Simulation summary

NiCd in Fd-3m / DFT (r2SCAN) / shear modulus 41 GPa / modulus of elasticity 110 GPa
CsBa2GaTe4 (cesium barium gallium telluride) in Pnma / r²SCAN+rVV10 / enthalpy of formation -1.43 eV/atom
CaAl2C2 (calcium aluminum carbide) in P-3m1 / DFT (r2SCAN) / V/N 12.9 Å³ per atom
Ag2Ni3Mn3FePt(AsO4)2(PO4)4 in P2 / r²SCAN+U / theoretical VBM–CBM gap 1.16 eV
La3BiThO4Te in P4mm / hybrid DFT (HSE06) / theoretical VBM–CBM gap 0.33 eV
Li-Au-Sn compound LiAuSn in P63/mmc / DFT (r2SCAN) / enthalpy of formation -0.42 eV/atom
strontium tungstate in Ia-3d, temperature: 300 / r²SCAN+U / largest principal value of the r2SCAN+U BTE lattice thermal conductivity tensor at 300 K 0.91 W/mK / average lattice thermal conductivity of the isotopically pure crystal at 300 K (BTE, r2SCAN+U) 0.97 W/mK / four-phonon scattering fraction for heat-carrying modes at 300 K from the Boltzmann transport equation with r2SCAN+U 12.7 % / thermal-conductivity-weighted median phonon mean free path Λ50 at 300 K (Boltzmann transport, r2SCAN with Hubbard U) 9.0 nm / lattice thermal conductivity along the a axis at 300 K from the Boltzmann transport equation with r2SCAN+U 0.91 W/mK / κ_lat,b (300 K, BTE, r²SCAN+U) 0.91 W/mK [observed: SrWO4 (I41/a): thermal conductivity 3.133 W/(m K) (in the basal plane, 303.15 K, laser flash diffusivity with DSC specific heat)]
Ta-Os compound Ta3Os in P4/mmm, (101) facet / DFT-PBEsol / surface energy per unit area 3.22 J/m^2
mercury(II) metavanadate in C2/m / DFT (r2SCAN) / enthalpy of formation -2.05 eV/atom
CuTaWSe4 (copper tantalum tungsten selenide) in Pmn21 / DFT (r2SCAN) / V/N 19.9 Å³ per atom
Li2HgSiO4 in I-42m / DFT (r2SCAN) / enthalpy of formation -2.13 eV/atom
K7Mg6CdH8F13 in P-4m2, carriers: holes / hybrid DFT (HSE06) (remark: or more) / maximum effective mass of holes over all directions with the HSE06 hybrid functional 50 m_e / HSE06 minimum direct VB1–VB2 splitting near the VBM 3.00 eV
Ca2Mo3O8 (calcium molybdenum oxide) in P63mc, (10-13) facet / DFT (r2SCAN) (remark: may be polar) / surface energy per unit area 1.56 J/m^2
Hf3Ir4Al in P4/mmm / DFT (r2SCAN) / mean linear thermal expansion coefficient at 300 K within the full quasi-harmonic approximation (r2SCAN) 7.8 ppm/K / absolute ratio of negative- to positive-Grüneisen mode contributions to thermal expansion at 300 K, calculated with r²SCAN 0.00 %
potassium cyanamide in C2/m, temperature: 300 / Boltzmann equation in PET-MAD, on a structure that the potential relaxed and DFT didn't / average phonon broadening relative to mode frequency at 300 K from the BTE with a machine-learning force field 8.06 %
Mg2InSbTe2 in P63mc / G0W0 from r²SCAN (remark: or more) / G0W0 hole effective mass along the heaviest direction 50 m_e